Computed values

crystal  symmetry  system  theory  volume per atom [Å3/atom]  measured
Ru3Co  P-6m2  -  MACE-MPA-0 (machine-learned potential)  13.2  -
FeB-type HfSi  Pnma  +1% biaxial strain in the (001) plane  DFT (PBEsol)  17.0  unstrained HfSi (Pnma): volume = 16.97 Å³/atom (diffraction)
Ag2CuSn  Pmn2_1  -1.5% biaxial strain in the (001) plane  PET-MAD-S 1.6 (machine-learned potential)  17.1  -
ZrTi2Si2Ge  Cmmm  -  rev-vdW-DF2  16.4  -